Simulation summary

Formula	Space group	System	Functional	Remark	V/N [Å³/atom]	experiment
trigonal In2AlP2As	P3m1	-	GFN1-xTB (tight binding)	-	24.8	-
cubic Ba2PbSnO6	Fm-3m	-	MACE-MPA-0 (machine-learned potential)	-	15.5	-
Mg4HfTiO8	C2/m	-	MACE-MPA-0 (machine-learned potential)	-	11.5	-
rhombohedral ordered Ta0.5Nb0.5Co2	R-3m	+4.5% biaxial strain parallel to (0001)	MACE-MPA-0 (machine-learned potential)	-	13.4	-
monoclinic ordered BiSbSe1.5Te1.5	Pm	-1% biaxial strain parallel to (001)	PET-MAD-S 1.6+D3(BJ) (machine-learned potential)	-	30.7	-
LaNdB8C4	I4/mmm	-	PET-OMat-S (machine-learned potential)	not the ground state	9.4	-
orthorhombic AgMnRhO4	Imma	-	PBE+U	-	12.4	-
cubic BaPbTi2O6	Fm-3m	at p = 4 GPa	DFT (PBEsol)	-	12.1	-
orthorhombic Fe5Ir7B3	Pmma	-	DFT (PBE)	-	12.3	-
tetragonal LiMnAs	P4/nmm	-	r2SCAN meta-GGA	-	17.4	-
triclinic SrNi3V4O12	P-1	-	PBE+U	-	10.4	-
WMo2Si6	C222	+1% biaxial strain in the (010) plane	r2SCAN meta-GGA	-	13.5	-
NiAs-type AuSn	-	-1% [11-20] uniaxial strain	LAK	-	24.9	unstrained AuSn (P63/mmc): volume = 22.35 Å³/atom (diffraction)
W2MoO9	Cmmm	+1.5% biaxial strain in the (001) plane	DFT (PBEsol)	-	15.4	-
cubic ordered Sc0.25Ga0.75N	Pm-3m	-	DFT (PBE)	-	10.3	-
tetragonal Sr2ZrRuO6	I4/m	+3.6% biaxial strain parallel to (001)	DFT (PBEsol)	-	13.5	-
monoclinic Hf2Nb2Mo2C5	Cm	-0.8% biaxial strain parallel to (001)	r2SCAN meta-GGA	-	12.1	-
post-perovskite CaIrO3	-	at p = 8 GPa	PET-OMat-S (machine-learned potential)	-	11.1	CaIrO3 (Cmcm) at ambient pressure: volume = 11.34 Å³/atom (diffraction)
CaFe2Ta2O9	Cmc21	-	PBE+U	-	13.1	-
CoNiAl2	Pmc21	-	DFT (PBEsol)	-	11.8	-
rhombohedral ordered Mg0.8Zn0.2O	R-3m	+1.5% biaxial strain parallel to (10-10)	DFT (PBE)	-	9.9	-
LaLuAl2O6	Imm2	-	DFT (PBE)	-	10.7	-
monoclinic HfTi2N3	C2/m	atomic ordering with Immm symmetry	PET-OMat-S (machine-learned potential)	-	10.4	-
tetragonal Cs2AgSbI6	P4/mmm	-1.5% [110] uniaxial strain	DFT (PBE)	-	45.4	-
Ca2LaMn4O8	Amm2	-	PBE+U	-	14.3	-
ilmenite MgSnO3	-	+1.5% [0001] uniaxial strain	SevenNet-0 (machine-learned potential)	-	11.8	-
orthorhombic Si3GeSn2	Imm2	-0.8% [001] uniaxial strain	GFN1-xTB (tight binding)	-	25.4	-
trigonal Pb3Si	P3m1	-	LAK	-	38.7	-
orthorhombic W3Ni2Al4	C222	-	EAM (force field)	-	16.0	-
In2GaAlS6	P-6m2	at 4 GPa	MACE-MPA-0+D3(BJ) (machine-learned potential)	-	19.8	-
naquite (FeSi)	-	+0.8% [111] uniaxial strain	DFT (PBEsol)	-	10.7	-
monoclinic GeBiTe2	C2/m	-	DFT (PBEsol)	-	28.9	-